- cubic CeN [#225]: BEEF-vdW total magnetic moment per atom 0.37 μ_B/atom
- C15 LuFe2 [Fd-3m]: RPBE total magnetic moment per atom 1.09 μ_B/atom [experimental value: saturation moment per atom 1 μB (upper end of the range 2.85-3.00 quoted from two earlier measurements)]
- CdCr₂Se₄ spinel: BLYP total magnetic moment per atom 0.86 μ_B/atom [experimental value: saturation moment per atom 0.8571 μB (powder, SQUID magnetometry at low temperature)]
- perovskite KNiF3 [Pm-3m]: r2SCANh (remark: in its own antiferromagnetic order) total magnetic moment per atom 0.00 μ_B/atom